DFT results

| Formula | Symmetry | Case | Method | Remark | Result | measured |
|---|---|---|---|---|---|---|
| AlAu3O6 | C2/m | +1% uniaxial strain along [010] | GLLB-SC | - | calculated direct gap Eg,dir 1.897 eV | - |
| C4HAs5 | P21/c | - | HISS | - | calculated direct gap Eg,dir 1.520 eV; hole effective mass mh* harmonically averaged over directions 1.013 m_e | - |
| Cu2ZnSiS4 | Pmn21 | +4.5% uniaxial strain along [010], other dimensions held | HSE06 | - | calculated direct gap Eg,dir 2.603 eV | unstrained Cu2ZnSiS4 (wurtz-stannite, Pmn21): smallest direct gap 3.32 eV (300 K) |
| Sc2In3AlN6 | P3m1 | - | AK13 | - | calculated direct gap Eg,dir 2.056 eV | - |
| Ga2Si4O11 | P-1 | on the lattice of Al2Si4O11 | HSE06+D3 | - | calculated direct gap Eg,dir 5.749 eV | - |
| C5H13Cl3N2Zn | P21 | at 6 GPa | optB88-vdW | - | calculated direct gap Eg,dir 5.771 eV | - |
| Ti3Pt4Bi4 | I-42m | - | evGW0@r²SCAN | - | calculated direct gap Eg,dir 1.035 eV | - |
| Na2ZrSO6 | R-3 | - | HSEsol | - | calculated direct gap Eg,dir 4.530 eV | - |
| rhombohedral molybdenum disulphide | - | - | HSE06+D3 | - | calculated direct gap Eg,dir 2.290 eV; hole effective mass mh* harmonically averaged over directions 0.716 m_e | MoS2 (2H, P63/mmc): hole mass 0.8 m_e (in the basal plane, 20 K, ARPES) |
| Ge4Se3Te | Pm | -0.8% uniaxial strain along [010] | GW (G0W0 from r²SCAN) | - | calculated direct gap Eg,dir 1.280 eV | - |
| ScPb2TaO6 | I4/m | - | LDA | - | calculated direct gap Eg,dir 2.340 eV | - |
| SnSb6Te10 | R-3m | - | HSEsol | - | calculated direct gap Eg,dir 0.391 eV | - |
| Al8P5As3 | Amm2 | Amm2 order with 54% unlike pairs | SOGGA11 | - | calculated direct gap Eg,dir 0.978 eV | - |
| CrSi2 | Fddd | +1.12% shear strain between [010] and [100] | HSE06 | - | calculated direct gap Eg,dir 1.089 eV; median ħω of optical transitions 4.168 eV; elastic strain energy 0.862 meV atom⁻¹; shear stress 2.178 GPa | unstrained CrSi2 (P6222): smallest direct gap 0.67 eV (optical absorption) |
| Cs3K2AuAs2 | R-3m | - | HSE06 | - | calculated direct gap Eg,dir 1.863 eV | - |
| BaZn2Si2O7 | Cmcm | - | SCAN0 | - | calculated direct gap Eg,dir 6.402 eV; median ħω of optical transitions 14.53 eV | - |
| TiPt2S2Se4 | Cm | on the lattice of ZrPt2S2Se4 | LDA | doubtful: the gap is so narrow that the bands may be crossed or inverted | calculated direct gap Eg,dir 0.378 eV | - |
| antimony pentachloride (SbCl5) | P2_1/c | at 4 GPa | r²SCAN+D3(BJ) | - | calculated direct gap Eg,dir 2.036 eV | - |
| CaSbO3 | C2/m | - | r2SCAN | - | calculated direct gap Eg,dir 2.205 eV | - |
| silicon pyrophosphate (SiP2O7) | P6_3/m | +1% biaxial strain in the (0001) plane | HSE06@PBE | - | calculated direct gap Eg,dir 8.045 eV | - |
| Sr3MoO6 | C2/m | -1.5% uniaxial strain along [010] | mBEEF | - | calculated direct gap Eg,dir 2.949 eV | - |
| InCuS2 | R-3m | - | revTPSS | - | calculated direct gap Eg,dir 1.305 eV | InCuS2 (I-42d): band gap 1.53 eV (bulk) |
| InGaP2 | P3m1 | -1.5% biaxial strain in the (0001) plane | vdW-DF-cx | - | calculated direct gap Eg,dir 0.758 eV | unstrained InGaP2 (alloy, F-43m): band gap 1.9 eV (295 K) |
| CuGa2SbS2 | I-4m2 | - | HSE06 | - | calculated direct gap Eg,dir 0.360 eV | - |